C6H7BrClN (P-1): theory against experiment

Volume: calculated: r2SCAN+rVV10 11.32 Å³/atom | experiment: 11.65 Å³/atom (153 K, diffraction)